Simulation summary

Task: estimate the r2SCAN result for Ca6SnO8 (Fm-3m, No. 225).
Answer: average electron effective mass 0.41 m₀

Q: What does SG4 give for Sr4AuGa (P4/mmm, No. 123)?
A: The formation enthalpy is -0.34 eV atom⁻¹.

Q: What does PBEsol give for Ba2AuAs (R-3m) (remark: doubtful)?
A: The ε_s is 21.2.

Task: estimate the optB88-vdW result for Sr2CuO3 (Immm).
Answer: atomic volume 14.8 Å3/atom
As measured, it has a volume of 14.54 Å³/atom (diffraction).

Task: estimate the rVV10 result for AuPt2Zn (I-4m2) (-3% biaxial strain in the (001) plane, other dimensions held).
Answer: density of states within about 0.2 eV of the Fermi energy 0.612 states/eV per atom and average electron speed at the Fermi level 4.138 10⁵ m/s

Task: estimate the PBEsol result for ordered Ba0.5Ca0.5 (P63/mmc, No. 194).
Answer: density of states within about 0.2 eV of the Fermi energy 1.233 states/eV per atom, average electron speed at the Fermi level 2.511 10⁵ m/s, direction-averaged Drude plasma frequency 2.412 eV, ħω_p,ab 2.360 eV, Drude plasma energy ħω_p along the c axis 2.513 eV and direction-averaged ρλ 28.63 10⁻¹⁶ Ω m²

Q: What does PET-OMAD-S (machine-learned potential) give for Pb3SSe2 (C2/c, No. 15)?
A: The bulk elastic modulus is 49 GPa.

Task: estimate the r2SCAN result for AcAg2BS4 (I222, No. 23) (uniaxially strained by -1.2% along [100]).
Answer: atomic volume 20.1 Å3/atom

Q: What does SevenNet-l3i5 (machine-learned potential) give for Pt2NiAl3 (R3m, No. 160) (-0.5% biaxial strain parallel to (11-20))?
A: The total energy per atom referenced to zero strain is 0.128 meV per atom and the mean in-plane normal stress in the tension-positive convention is -0.253 GPa.

Q: What does vdW-DF2 give for IrPSe (P213)?
A: The frequency of the lowest Γ-point optical mode (negative values denote imaginary frequencies) is 116.4 1/cm.

Task: estimate the MACE-MPA-0 (machine-learned potential) result for TiPdNiSn (F-43m, No. 216).
Answer: elastic constant C11 143.0 GPa, elastic constant C12 147.2 GPa and elastic constant C44 65.38 GPa

Task: estimate the SCAN result for B2 CoGa (Pm-3m, No. 221) (at a pressure of 3 GPa).
Answer: density of states within about 0.2 eV of the Fermi energy 0.578 states/eV per atom and average electron speed at the Fermi level 2.601 10⁵ m/s

Task: estimate the r2SCAN result for ordered Ge0.5Sn0.5Te0.5Se0.5 (Cm, No. 8) (remark: doubtful: it includes the strain energy of another functional's geometry).
Answer: formation enthalpy -0.18 eV atom⁻¹

Task: estimate the PBEsol+DMFT result for TiAgCu4 (F-43m, No. 216).
Answer: maximum PM-phase persistent d-shell moment 0.305 Bohr magnetons, maximum equal-time d-shell moment 1.714 Bohr magnetons and effective mass enhancement 1.148

Q: What does PBEsol give for Ag3Pd5Ni2 (Pm, No. 6)?
A: The density of states within about 0.4 eV of the Fermi energy is 1.119 states/eV per atom, the spin polarization around the Fermi energy is -33.71 %, the maximum zone-centre vibrational frequency of the computational cell is 249.8 1/cm, the highest spin magnetic moment among all atomic sites is 0.724 Bohr magnetons and the enthalpy of mixing ΔH_mix from the R-3m end members Pd4Ni and Ag4Ni is -0.687 meV per atom.

Q: What does SCAN give for Hf2ZrAl (P4/mmm)?
A: The formation enthalpy is -0.28 eV atom⁻¹.

Task: estimate the mTASK result for AgCu (Pm-3m, No. 221).
Answer: density of states within about 0.2 eV of the Fermi energy 0.258 states/eV per atom and average electron speed at the Fermi level 14.19 10⁵ m/s

Q: What does r²SCAN+D3(BJ) give for YLiSTe (R-3m)?
A: The ε_s is 12.4.

Task: estimate the PBEsol result for BaP4 (P21/c, No. 14).
Answer: bulk elastic modulus 39 GPa

Task: estimate the PBEsol result for ordered Cd0.25Zn0.75Se0.25Te0.75 (R3m, No. 160) (at a pressure of 2 GPa).
Answer: frequency of the lowest Γ-point optical mode (negative values denote imaginary frequencies) 27.79 1/cm

Q: What does HSE06+D3(BJ) give for TiSnS2Te2 (P3m1, No. 156) (remark: without LO-TO splitting)?
A: The ω_max(Γ) is 341 1/cm.

Task: estimate the PBEsol result for BaIrSiO6 (P312, No. 149) (uniaxially strained by +2% along [11-20]) (remark: doubtful).
Answer: frequency of the lowest Γ-point optical mode (negative values denote imaginary frequencies) 81.07 1/cm

Q: What does r²SCAN+D3(BJ) give for dehydroxylated pyrophyllite (Al2Si4O11) (P-1) (-1.5% uniaxial strain along [010])?
A: The longest Si bond length in the first coordination shell is 1.636 Å and the mean transverse normal strain is 0.343 %.

Q: What does HSEsol give for BeHgPb2As4 (I-42m, No. 121)?
A: The calculated band gap is 0.00 eV.

Task: estimate the PET-OMat-S (machine-learned potential) result for Ca2PtAu (P4/mmm, No. 123).
Answer: frequency of the lowest Γ-point optical mode (negative values denote imaginary frequencies) 60.57 1/cm

Q: What does PET-OMat-S (machine-learned potential) give for Cu2ZnSnSeTe3 (Cm, No. 8) (+2% biaxial strain parallel to (001))?
A: The total energy per atom referenced to zero strain is 3.959 meV per atom and the mean in-plane normal stress in the tension-positive convention is 1.091 GPa.

Q: What does LDA give for CuIn (P63/mmc, No. 194) (uniaxially strained by +1.5% along [1-100])?
A: The calculated band gap is 0.00 eV.

Task: estimate the PET-OMAD-S (machine-learned potential) result for Pt3In4 (Cmmm, No. 65).
Answer: frequency of the lowest Γ-point optical mode (negative values denote imaginary frequencies) 46.61 1/cm

Q: What does r²SCAN-L give for AlBN2 (P-4m2, No. 115) (at a pressure of 10 GPa)?
A: The atomic volume is 7.8 Å3/atom.

Task: estimate the rVV10 result for TaRe3S4Se4 (P3m1, No. 156).
Answer: bulk elastic modulus 48 GPa

Task: estimate the HSE06 result for PtAuIn (Imma).
Answer: atomic volume 21.1 Å3/atom

Task: estimate the r²SCAN+rVV10 result for diiron boride (Fe2B) (C2/m, No. 12).
Answer: net magnetic moment μ 1.53 μB per atom
Measurements on Fe2B (I4/mcm) find a saturation moment per atom of 1.27 μB (extrapolated to 0 K).